DFT results

Q: What does PBE+D3(BJ) give for Li₂SnF₆ (#162)?
A: The elastic stiffness coefficient c33 is 121.6 GPa, the elastic stiffness coefficient c44 is 48.17 GPa, the Hill-averaged Poisson ratio is 0.244, the longitudinal acoustic velocity (polycrystalline average) is 5.255 km/s, the transverse sound velocity vt of the polycrystalline aggregate is 3.059 km/s and the elastic-constant Debye temperature TD is 455.2 K.

Task: estimate the PBE result for Sr₃Ti₂HfO₉ (#123) (+2.25% (001) biaxial strain, out-of-plane dimension fixed).
Answer: ⟨dNN⟩ 2.169 Å, smallest first-neighbour distance of oxygen 1.932 Å and longest O–X distance (X = first-shell neighbor) 2.102 Å

Q: What does HSE06 give for In₄B₃P₇ (#8) (at the lattice parameters of Ga₄B₃P₇)?
A: The calculated minimum direct energy gap is 0.211 eV.

Task: estimate the PBE result for ordered Sn₀.₅Ge₀.₅N (#46) (+3% (010) biaxial strain).
Answer: cell parameter a 5.879 Å, length of lattice vector b 7.679 Å, c lattice constant 5.309 Å, density ρ 6.079 g/cm3, ⟨dNN⟩ 1.995 Å and smallest first-neighbour distance of nitrogen 1.866 Å

Q: What does vdW-DF-C09 give for beta-H₂NiO₂ (-0.75% (0001) biaxial strain)?
A: The largest on-site spin moment is 1.580 μB, the E(ε) − E(0) is 0.545 meV atom⁻¹ and the mean in-plane stress (negative in compression) is -1.586 GPa.
In experiments on unstrained H2NiO2 (beta, brucite type, P-3m1), the ordered moment is 2 μB (powder, for Ni, neutron diffraction).

Task: estimate the SevenNet-l3i5 (machine-learned potential) result for HfGeSi₄N₈ (#6) (-2.4% (001) biaxial strain).
Answer: E(ε) − E(0) 13.57 meV atom⁻¹ and mean in-plane stress (negative in compression) -7.736 GPa

Task: estimate the SevenNet-0 (machine-learned potential) result for HfWTi2O8 (Pm) (+1% biaxial strain in the (001) plane).
Answer: volume per atom 11.7 Å3/atom

Task: estimate the r2SCAN result for Ba₃ScVO₆ (#15).
Answer: largest on-site spin moment 1.780 μB

Q: What does vdW-DF-C09 give for ScNbP₂I₂ (#6)?
A: The hole eff. mass (directional harmonic avg.) is 0.552 m_0.

Task: estimate the PBEsol result for AgIn (#156) (+2.4% (0001) biaxial strain, out-of-plane dimension fixed).
Answer: E(ε) − E(0) 9.215 meV atom⁻¹ and mean in-plane stress (negative in compression) 2.847 GPa

Task: estimate the r2SCAN result for CrNiSe₂ (#164) (pressure: 5 GPa).
Answer: volume per atom 16.1 Å3/atom

Task: estimate the PET-OMat-S (machine-learned potential) result for ordered Y₃Sc₀.₅In₀.₅N₄ (#12).
Answer: shear modulus (VRH average) 105.8 GPa and Hill-averaged Young's modulus 259.0 GPa

Task: estimate the PBEsol result for Si₅C₃ (#215).
Answer: frequency of the lowest Γ-point optical mode (negative values denote imaginary frequencies) 239.5 cm⁻¹

Q: What does LAK give for ordered KCl₀.₅Br₀.₅ (#8) (remark: doubtful: it includes the strain energy of another functional's geometry)?
A: The ΔHf is -2.21 eV per atom.

Task: estimate the PBE result for Lu4CoGa6Al6 (Im-3m).
Answer: volume per atom 17.9 Å3/atom

Q: What does r²SCAN+D3(BJ)-ATM give for Ta₅W₂C₇ (#166) (pressure: 10 GPa)?
A: The DOS within ~0.4 eV of EF is 0.334 states/eV per atom.

Task: estimate the r²SCAN+rVV10 result for ScNbGe₂F₆ (#38).
Answer: volume per atom 14.5 Å3/atom

Q: What does PBE give for In₂BNAs₂ (#156)?
A: The density ρ is 5.703 g/cm3, the ⟨dNN⟩ is 2.119 Å, the cell parameter a is 3.758 Å, the c lattice constant is 9.625 Å and the first-shell ⟨d⟩ at the B site is 1.502 Å.

Q: What does PBE give for ordered PbS₀.₅Se₀.₅ (#156)?
A: The frequency of the lowest Γ-point optical mode (negative values denote imaginary frequencies) is 40.85 cm⁻¹.

Task: estimate the PBE result for MnZrO₃ (#161) (-3% (0001) biaxial strain).
Answer: volume per atom 11.9 Å3/atom

Q: What does PBE give for marcasite FeS₂ (#58) (-2% (001) biaxial strain)?
A: The volume per atom is 13.2 Å3/atom.
When unstrained FeS2 (Pnnm) is measured, the volume is 13.61 Å³/atom (diffraction).

Q: What does PBEsol give for TiW₃ (#10) (under uniaxial strain of +0.75% in the [001] direction)?
A: The DOS within ~0.2 eV of EF is 0.860 states/eV per atom.

Q: What does rigid-ion Morse (force field) give for monoclinic Gd₂O₃ (-3.6% (001) biaxial strain)?
A: The E(ε) − E(0) is 25.96 meV atom⁻¹ and the mean in-plane stress (negative in compression) is -8.428 GPa.

Q: What does PET-MAD-S 1.6 (machine-learned potential) give for ordered YIn₀.₅Ga₀.₅O₃ (#146) (strained +3% in shear between [11̄00] and [0001])?
A: The E(ε) − E(0) is 2.444 meV atom⁻¹ and the σ_shear is 2.010 GPa.